Task: estimate the HSE06 result for ZnIrLaCa (Amm2) (remark: without LO-TO splitting).
Answer: highest-frequency Γ mode without LO–TO splitting 196 cm⁻¹

Task: estimate the GGA-PBEsol result for FePt (Pm-3m) (remark: not the ground state).
Answer: mean atomic volume 13.7 Å³ per atom
When FePt (P4/mmm) is measured, the volume is 13.80 Å³/atom (diffraction).